DFT results

[DFT (r2SCAN)] monoclinic YZrIrO6 [#14]: calculated least direct gap = 0.24 eV
[hybrid DFT (HSE06)] orthorhombic SrZrNSF [#59]: calculated least direct gap = 2.78 eV, calculated band gap with spin-orbit coupling = 2.78 eV
[hybrid DFT (HSE06)] wurtzite LiI: calculated least direct gap = 5.40 eV [experimental value: LiI (P63mc): optical gap = 6.12 eV (film, exciton spectrum)]
[hybrid DFT (HSE06)] Fe2W2O9 [C2/c]: calculated least direct gap = 3.76 eV, density = 6.61 g/cm³, energy above competing phases = 42 meV/atom
[DFT (r2SCAN)] monoclinic Ba3La2Sb4 [#14]: calculated least direct gap = 0.72 eV
[DFT (r2SCAN)] tetragonal NaCdAs [#129]: calculated least direct gap = 0.32 eV
[hybrid DFT (HSE06)] rhombohedral KTiS2 [#166]: calculated least direct gap = 2.10 eV, density = 2.90 g/cm³, energy above competing phases = -7 meV/atom
[hybrid DFT (HSE06)] Cs2NaOsO6 [P1]: calculated least direct gap = 2.89 eV